| Crystal | Symmetry | Functional | Result | experiment |
|---|---|---|---|---|
| La$_3$NiIr$_2$Sn$_3$ | P$\bar{6}$2m, #189 | r2SCAN | D(E$_F$) 0.43 per eV per atom | - |
| Na3BiO4 | P2/c | HSE06 | theoretical E$_g$ 2.6 eV | band gap = 2.61 eV (monoclinic, powder) |
| C$_{24}$H$_{26}$Cr | P$\bar{1}$, #2 | r2SCAN+rVV10 | electron occupation of the 3d subshell per chromium atom 4.7; centroid of the occupied Cr 3d PDOS (E$_{VBM}$ = 0) -2.43 eV; electron occupation of the 2p subshell per carbon atom 3.1; centroid of the occupied C 2p PDOS (E$_{VBM}$ = 0) -7.08 eV; electron occupation of the 1s subshell per hydrogen atom 0.6; centroid of the occupied H 1s PDOS (E$_{VBM}$ = 0) -7.07 eV | - |
| V(CO$_3$)$_2$ | P2$_1$/c, #14 | r2SCAN+U | bulk modulus B$_0$ 32 GPa | - |